Computed values

HgZnS2 (P3m1)
functional: PW91
calculated band-gap energy: 0.66 eV

InNa7O4 (Cmmm)
functional: GGA-PBE
remark: doubtful
D(E) averaged from about 0.4 eV below to about 0.4 eV above E_F: 0.275 states/eV per atom

B1 scandium mononitride
functional: GGA-PBEsol
cell volume per atom: 11.2 A^3/atom
experiment: volume 11.39 Å³/atom (diffraction)

kyawthuite (bismuth antimonate)
functional: GGA-PBEsol
lattice constant a: 11.99 Å
lattice parameter b: 4.948 Å
c-axis lattice parameter: 5.495 Å
ρ_calc: 8.364 g/cc
average nearest-neighbour interatomic distance: 2.022 Å
∠(a, c) of the conventional cell: 106.0 deg
experiment: b = 4.878 Å (single crystal, single-crystal XRD, on the paper's own axes)

IrSi (Pm-3m), on the lattice of CoSi
functional: GGA-PBE
remark: without LO-TO splitting
top zone-centre optical mode: 368 cm^-1

KLaHf2O6 (P4/mmm)
functional: r²SCAN+D3(BJ)-ATM
ΔH_f: -3.58 eV/atom

GeSiO4 (P21/c), +1.5% uniaxial strain along [001]
functional: PBE+D3
reciprocal of the direction-averaged inverse hole effective mass: 1.357 m_0

TiMo3S6Se2, atomically thin sheet, +3% biaxial strain in its plane
functional: GGA-PBEsol
remark: doubtful
EA: 5.87 eV

cubic lanthanum aluminum oxide, -3% uniaxial strain along [110]
functional: GGA-PBE
cell volume per atom: 11.0 A^3/atom
experiment: unstrained LaAlO3 (Pm-3m): volume 11.11 Å³/atom (diffraction)

TiRu3O8 (Immm), +0.8% biaxial strain in the (001) plane
functional: GGA-PBE
cell volume per atom: 10.9 A^3/atom

TaW2MoS8 (P-6m2), +0.5% biaxial strain in the (0001) plane
functional: GFN1-xTB (tight binding)
calculated band-gap energy: 0.00 eV

Ho3Cr3B7P (Pmm2)
functional: GGA-PBE
lattice constant a: 3.105 Å
lattice parameter b: 3.226 Å
c-axis lattice parameter: 16.51 Å

LiS (lithium persulfide) (P63/mmc)
functional: rSCAN
calculated min. direct gap: 1.366 eV

PbZnS2 (P3m1)
functional: r²SCAN
remark: doubtful: it includes the strain energy of another functional's geometry
ΔH_f: -0.67 eV/atom

wurtzite cadmium telluride
functional: HSE06@PBE
calculated min. direct gap: 1.599 eV
experiment: CdTe (P63mc): band gap 1.47 eV (film, UV-Vis absorption)

WHf3O8 (Cmmm), on the lattice of WTi3O8
functional: GGA-PBEsol
remark: doubtful: the average over energy may be far from the value at the Fermi level itself, and can even change the other way
D(E) averaged from about 0.4 eV below to about 0.4 eV above E_F: 0.410 states/eV per atom

defect chalcopyrite ZnGa2S4 (I-4), +2% biaxial strain in the (001) plane
functional: r²SCAN
ε_zz (z normal to the (001) plane): -1.994 %

Pt2GeSi (Pm), on the lattice of Ni2GeSi
functional: GGA-PBE
average nearest-neighbour interatomic distance: 2.350 Å
average distance from the Pt site to the atoms in its nearest-neighbour shell: 2.522 Å

WO3 (tungstic oxide) (Cmcm), -1% uniaxial strain along [100]
functional: GGA-PBE
energy difference ΔE with respect to the unstrained lattice: 0.654 meV atom⁻¹
uniaxial stress (+ tensile, − compressive): -1.412 GPa

HfZrSiGe (Pm), +2% biaxial strain in the (001) plane
functional: GGA-PBEsol
D(E) averaged from about 0.2 eV below to about 0.2 eV above E_F: 0.294 states/eV per atom
energy difference ΔE with respect to the unstrained lattice: 10.24 meV atom⁻¹
average in-plane stress (σ_xx + σ_yy)/2 (tensile > 0): 4.779 GPa

NiPO4 (nickel(III) phosphate) (P3121)
functional: r²SCAN
magnetization M: 0.50 μB per atom

Sc4InGaN6 (Pm)
functional: GGA-PBEsol
remark: without LO-TO splitting
top zone-centre optical mode: 648 cm^-1

Co (Fm-3m)
functional: SevenNet-l3i5 (machine-learned potential)
shear modulus (VRH average): 63.02 GPa
E_VRH: 156.1 GPa
C11: 131.9 GPa
C12: 83.35 GPa
C44: 116.8 GPa
ν_H: 0.239
experiment: Young's modulus 199.7 GPa (β (fcc), 298 K), C11 225 GPa (298 K), C12 160 GPa (298 K), C44 92 GPa (298 K), Poisson's ratio 0.337 (β (fcc), 298 K); Co (P63/mmc): shear modulus 77.47 GPa (averaged experimental value referred to 0 K)

Bi2Sb2Se3Te3 (Cm), +2.25% shear strain between [001] and [010]
functional: PBE+D3(BJ)
energy difference ΔE with respect to the unstrained lattice: 1.348 meV atom⁻¹
shear stress: 0.631 GPa